Computed values

Calculations on Ta₄C₃Si (No. 25) with SevenNet-l3i5 (machine-learned potential) (remark: doubtful: it relaxed to a cell whose proportions differ from the given one's by over 8%; without LO-TO splitting) yield a highest phonon wavenumber at q = 0 (without LO–TO splitting) of 595 cm^-1. With PBEsol, we obtain for Ga2S3 (Fddd) (remark: without LO-TO splitting) a highest phonon wavenumber at q = 0 (without LO–TO splitting) of 344 cm^-1. When Ga2S3 (Cc) is measured, the highest zone-centre phonon is 407 cm⁻¹ (powder, Raman scattering). Calculations on MgHg4STe4 (Imm2) with SOGGA11 (remark: without LO-TO splitting) yield a highest phonon wavenumber at q = 0 (without LO–TO splitting) of 257 cm^-1. With SevenNet-l3i5 (machine-learned potential), we obtain for purple plague (AuAl2) (Fm-3m) (+2.4% biaxial strain in the (001) plane, other dimensions held) (remark: without LO-TO splitting) a highest phonon wavenumber at q = 0 (without LO–TO splitting) of 211 cm^-1. Calculations on Ba2Mg2As2O (I4/mmm) with r2SCAN (remark: without LO-TO splitting) yield a highest phonon wavenumber at q = 0 (without LO–TO splitting) of 398 cm^-1. With HSE06, we obtain for BaNiBiO6 (P312) (on the lattice of BaPtBiO6) (remark: doubtful: the run may have ended in a false, metastable or unconverged electronic or spin state; without LO-TO splitting) a highest phonon wavenumber at q = 0 (without LO–TO splitting) of 737 cm^-1. Calculations on BaGe2Br6 (C2/m) (on the lattice of PbGe2Br6) with r2SCAN+rVV10 (remark: without LO-TO splitting) yield a highest phonon wavenumber at q = 0 (without LO–TO splitting) of 185 cm^-1. With MACE-MPA-0 (machine-learned potential), we obtain for B4Al2N3P3 (C222) (remark: doubtful: it relaxed to a cell whose proportions differ from the given one's by over 8%; without LO-TO splitting) a highest phonon wavenumber at q = 0 (without LO–TO splitting) of 573 cm^-1. Calculations on Li₃BiS₄ (No. 121) with rev-vdW-DF2 (remark: without LO-TO splitting) yield a highest phonon wavenumber at q = 0 (without LO–TO splitting) of 408 cm^-1. Calculations on SrMgTl2Cl6 (R-3) with GAM (remark: without LO-TO splitting) yield a highest phonon wavenumber at q = 0 (without LO–TO splitting) of 252 cm^-1. With r2SCAN, we obtain for SrNiSO6 (P312) (remark: without LO-TO splitting) a highest phonon wavenumber at q = 0 (without LO–TO splitting) of 778 cm^-1. Calculations on HgAl₂ (No. 225) (cell parameters taken from AuAl₂) with vdW-DF (remark: without LO-TO splitting) yield a highest phonon wavenumber at q = 0 (without LO–TO splitting) of 263 cm^-1.